First-principles data

Formula; Space group; Theory; Shear modulus [GPa]; Young's modulus [GPa]; Poisson ratio; Density [g/cm³]; Hydrostatic bulk modulus [GPa]; Universal anisotropy index; observed
tetragonal V₂Fe₂Co₂GeSi; P-4m2; DFT (r2SCAN); 104; 272; 0.30; 7.90; 230; 0.78; -
Ca3Pt7Si2; R-3m; DFT (r2SCAN); 61.5; 161; 0.31; 11.9; 143; 0.52; -
monoclinic CoAsO₄; C2/m; r2SCAN+U+rVV10; 61.6; 150; 0.22; 5.36; 41.8; 19; -
tetragonal barium tungsten oxide (BaWO₄); I4₁/amd; DFT (r2SCAN); 13.7; 38.1; 0.39; 5.53; 56.2; 21; "BaWO4 (scheelite, I41/a): bulk modulus 57 GPa (powder x-ray diffraction under pressure); BaWO4 (tetragonal, I41/a): density 6.4 g/cm³"
monoclinic C₁₃H₉N₅O₅Zn; C2/c; r2SCAN+rVV10; 12.8; 34.0; 0.33; 2.02; 23.4; 7.2; -
tetragonal barium palladium tin silicide (BaPdSn₂Si); I4mm; DFT (r2SCAN); 36.3; 92.7; 0.28; 6.89; 68.9; 0.11; -
tetragonal intermetallic ScCu₄Zn₂; I4/mmm; DFT (r2SCAN); 40.6; 110; 0.35; 7.50; 124; 0.88; -
tetragonal yttrium vanadium oxide (YVO₄); P4/nbm; DFT (r2SCAN); 63.6; 168; 0.32; 4.83; 151; 0.09; "YVO4 (I41/amd): Young's modulus 133 GPa, Poisson's ratio 0.33 (single crystal, Nd-doped), bulk modulus 138 GPa; YVO4 (zircon, I41/amd): density 4.25 g/cm³ (calculated from X-ray cell)"
Sc3Ni2Au; P4/mmm; DFT (r2SCAN); 43.4; 116; 0.33; 7.38; 116; 0.02; -
trigonal intermetallic Mg₂Au₃Ga; P-3m1; DFT (r2SCAN); 17.0; 48.1; 0.42; 11.4; 96.9; 7.0; -
Sc4PdCu2Ga; R-3m; DFT (r2SCAN); 43.3; 113; 0.31; 5.68; 99.2; 0.63; -
hexagonal lanthanum nickel telluride (La₂Ni₂Te); P-6m2; r2SCAN+rVV10; 16.8; 46.7; 0.39; 6.97; 73.2; 1.1; -
cubic intermetallic Cu₂ZnGa; Fm-3m; DFT (r2SCAN); 40.0; 109; 0.36; 8.55; 133; 10; -
orthorhombic intermetallic Ag₃Au₂Zn₂; Immm; DFT (r2SCAN); 26.5; 73.6; 0.39; 12.1; 109; 1.1; -
monoclinic hafnium zirconium carbide (HfZr₂C₂); C2/c; DFT (r2SCAN); 116; 284; 0.22; 8.26; 169; 0.23; -
K2NaRhF6; Fm-3m; DFT (r2SCAN); 27.8; 70.7; 0.27; 3.66; 52.0; 1.0; density 3.57 g/cm³ (elpasolite, powder)